Simulation summary

formula  space group  case  functional  remark  top optical phonon [cm⁻¹]  observed
Cr2CoPb  Fm-3m, No. 225  -  SevenNet-l3i5 (machine-learned potential)  without LO-TO splitting  214  -
SmTe  P6_3/mmc, No. 194  started as NiAs type  PET-OMat-S (machine-learned potential)  without LO-TO splitting  140  -
PbCo2ZrO6  P4/mmm  -  SevenNet-0 (machine-learned potential)  without LO-TO splitting  636  -
wurtzite GaAs  -  +2.4% biaxial strain in the (0001) plane, other dimensions held  PBE+D3(BJ)  without LO-TO splitting  255  GaAs (P63mc): highest zone-centre phonon = 267 cm⁻¹ (nanostructure, Raman scattering at room temperature)
HfZrMo4  F-43m, No. 216  at 15 GPa  PBEsol  without LO-TO splitting  383  -
Mg2Co3Fe3C2  P-4m2, No. 115  -  MACE-MPA-0 (machine-learned potential)  without LO-TO splitting  547  -
TaRuCo2  P4/mmm  -  LDA  without LO-TO splitting  246  -
BeCd3Se2Te2  P3m1, No. 156  -  AM05  doubtful; without LO-TO splitting  485  -
ZrTiO4  C2/m, No. 12  +1.5% biaxial strain in the (010) plane, other dimensions held  r2SCAN  without LO-TO splitting  819  unstrained ZrTiO4 (alloy, Pbcn): highest zone-centre phonon = 799 cm⁻¹ (Raman spectroscopy)
wurtzite BN  -  -  PBE  without LO-TO splitting  1112  BN (hexagonal, AA' stacking, P63/mmc): highest zone-centre phonon = 1367 cm⁻¹ (infrared spectroscopy)
TaAs  I4_1md, No. 109  -0.8% biaxial strain in the (001) plane  PBEsol  without LO-TO splitting  264  TaAs (I41md): highest zone-centre phonon = 261 cm⁻¹ (at room temperature, by polarised Raman scattering, on a single crystal)
WTaGeSi3  Cm, No. 8  -  PET-MAD-S 1.6 (machine-learned potential)  without LO-TO splitting  367  -
Ni7Al2Si2  P-6m2  -  PET-OMat-S (machine-learned potential)  without LO-TO splitting  426  -
LiBGeO4  I-4  +3% shear strain between [110] and [001]  PBE  without LO-TO splitting  904  -
InScN2  P3m1, No. 156  on the lattice of InGaN2  PBEsol  without LO-TO splitting  650  -
LaYO3  P3m1, No. 156  -  SevenNet-l3i5 (machine-learned potential)  without LO-TO splitting  475  -
In2Ga3As5  I-4m2  +2.25% uniaxial strain along [110]  PBEsol  without LO-TO splitting  257  unstrained In0.4Ga0.6As (alloy, F-43m): highest zone-centre phonon = 260 cm⁻¹ (far-infrared reflectivity)
KBa4P3O  I4/mcm, No. 140  -  SevenNet-0 (machine-learned potential)  without LO-TO splitting  382  -
trigonal Te  -  +2.4% uniaxial strain along [0001]  r2SCAN+rVV10  without LO-TO splitting  133  unstrained Te (hexagonal (trigonal) tellurium, P3121): highest zone-centre phonon = 141.1 cm⁻¹ (Raman)
Ga3PAsSb  Cm, No. 8  -  PET-OMat-S (machine-learned potential)  without LO-TO splitting  329  -
BaS  P63/mmc  started as wurtzite  LDA  without LO-TO splitting  192  BaS (Fm-3m): highest zone-centre phonon = 150 cm⁻¹ (infrared reflection TO mode)
Zn3SeTe2  P-3m1, No. 164  -  PET-MAD-S 1.6 (machine-learned potential)  without LO-TO splitting  153  -
BaHgS2  R-3m, No. 166  -  PBE  without LO-TO splitting  357  -
wurtzite InP  P63mc  +1% biaxial strain in the (0001) plane  Vashishta (force field)  without LO-TO splitting  354  unstrained InP (zinc blende (B3), F-43m): highest zone-centre phonon = 306.9 cm⁻¹ (confocal micro-Raman)